First-principles data

As2STe2 in P2/m
functional: HSE06+D3(BJ)
calculated energy band gap: 0.56 eV

TaS3 in P21/m
functional: r2SCAN+D3(BJ)
V/N: 17.9 Å³ per atom
observed: TaS3 (C2/m): volume 19.46 Å³/atom (293 K, diffraction)

BaAg2SiO3Se in Cmm2, -1% biaxial strain in the (100) plane
functional: DFT-PBEsol
V/N: 17.3 Å³ per atom

Ga$_{3}$As$_{2}$Sb in P-3m1
functional: DFT-r2SCAN
V/N: 20.5 Å³ per atom

Cd$_{4}$Hg$_{3}$Se$_{3}$Te$_{4}$ in R3m
functional: DFT-HSE06
calculated direct band gap: 0.385 eV

ZrNi$_{2}$Si$_{2}$ in I4/mmm, +2% (001) biaxial strain
functional: TM
calculated energy band gap: 0.00 eV

Ru$_{9}$Pt in P-6m2, +5.4% shear, axes [1-100] and [11-20]
functional: DFT-PBEsol
calculated energy band gap: 0.00 eV

IrRuRh4Ni2Al8 in Imm2, #44
functional: vdW-DF-cx
DOS within ~0.4 eV of E$_{F}$: 0.377 states/eV per atom

Sb2S2Se in Immm
functional: DFT-r2SCAN
V/N: 27.1 Å³ per atom

V$_{2}$PdAuNi$_{8}$ in P-4m2
functional: vdW-DF-cx
calculated energy band gap: 0.00 eV

C$_{2}$H$_{3}$N in P2$_{1}$/c, at a pressure of 1.5 GPa
functional: r2SCAN+D3(BJ)
longest C–X distance (X = first-shell neighbor): 1.154 Å
ΔV/V: -9.358 %

MgVF$_{6}$ in C2/m, +1% (100) biaxial strain
functional: DFT-HSE06
net magnetic moment μ: 0.12 Bohr magnetons per atom

TiCuGa$_{2}$ in Cmcm
functional: HSE12
DOS within ~0.2 eV of E$_{F}$: 0.340 states/eV per atom

LiAgSi$_{2}$ in P-6m2
functional: MACE-MPA-0 (machine-learned potential)
minimum optical phonon frequency ω$_{min}$ at the Γ point (imaginary modes negative): -37.75 cm^-1

C2H6Zn in P21/c, at 3 GPa
functional: r2SCAN+D3(BJ)
calculated direct band gap: 4.898 eV

Mn2Ni3 in R-3m
functional: MS-PBEl
remark: doubtful
net magnetic moment μ: 0.86 Bohr magnetons per atom

HfTi$_{2}$C$_{2}$ in P3m1
functional: LAK
DOS within ~0.2 eV of E$_{F}$: 0.340 states/eV per atom

Ti$_{2}$TaNbCo$_{4}$Al$_{4}$ in Cm, +3% biaxial strain in (001), no Poisson relaxation
functional: mBEEF
calculated energy band gap: 0.00 eV

HfNbGaC in P-6m2
functional: DFT-r2SCAN
incompressibility: 172 GPa

SnGe$_{3}$S$_{4}$ in Pmmm
functional: DFT-r2SCAN
DOS within ~0.2 eV of E$_{F}$: 0.027 states/eV per atom

Rh$_{4}$Ir$_{2}$In$_{2}$BC in I4/mmm
functional: DFT-r2SCAN
formation energy from the elements: -0.23 eV atom⁻¹

Pb$_{2}$Zn$_{2}$S$_{3}$Te in Amm2, keeping the Pb$_{2}$Cd$_{2}$S$_{3}$Te lattice
functional: GLLB-SC
effective mass of electrons: 0.42 m_e

Cr$_{3}$Ge in Fm-3m
functional: PET-OMat-S (machine-learned potential)
formation energy from the elements: 0.03 eV atom⁻¹

SrZrO3 in R3c, on the lattice of SrTiO3
functional: DFT (LDA)
calculated energy band gap: 4.15 eV

BaVO$_{3}$ in Pm-3m
functional: mBEEF
net magnetic moment μ: 0.20 Bohr magnetons per atom

B2 WMo in Pm-3m
functional: optB88-vdW
V/N: 15.9 Å³ per atom

EuFCl in P4/nmm, uniaxial strain ∥ [001]: +2%
functional: r2SCANh
net magnetic moment μ: 2.33 Bohr magnetons per atom

ZrSnPt$_{2}$Se$_{8}$ in P1, -1% (001) biaxial strain
functional: GW (G0W0@r2SCAN)
calculated direct band gap: 1.366 eV

zinc-blende GaSb, -1.6% (001) biaxial strain
functional: DFT-PBEsol
remark: doubtful: differences from other cells or methods may come from unequal k-meshes, smearings or other settings; without LO-TO splitting
ω$_{max}$(Γ): 226 cm^-1
observed: GaSb (F-43m): highest zone-centre phonon 226 cm⁻¹ (by Raman scattering, on a bulk sample)

Mn$_{3}$FePt$_{4}$ in P4/mmm, keeping the Mn$_{3}$FeCo$_{4}$ lattice
functional: DFT-r2SCAN
remark: doubtful
orbital contribution to the magnetic moment of the most magnetic element: 0.011 μ_B

Zn$_{2}$GaAl in C2/m, +2.4% (001) biaxial strain
functional: DFT-r2SCAN
mean in-plane stress σ$_{∥}$ (positive = tensile): 1.160 GPa

Fe$_{2}$Ir$_{3}$ in C2/m, spin-parallel state
functional: TM
net magnetic moment μ: 1.06 Bohr magnetons per atom